HfSeTe, atomically thin sheet, biaxial strain ε∥ = +1.5% / DFT (PBEsol) / lowest optical phonon at the zone centre (negative if imaginary): 88.24 cm⁻¹
AgCuPtSn (F-43m) / PW91 / density of states within about 0.2 eV of the Fermi level: 0.364 states/eV per atom / mean Fermi velocity: 9.125 10⁵ m/s
Mo2SSe3 (#187) / GW (G₀W₀@PBE) / calculated band gap: 0.8 eV
YTaO4 (P21), +1% biaxial strain in the (010) plane / CHGNet 0.3.0 (machine-learned potential) / volume: 12 Å³ per atom [lab value: unstrained YTaO4 (P2/c): volume 12.25 Å³/atom (diffraction)]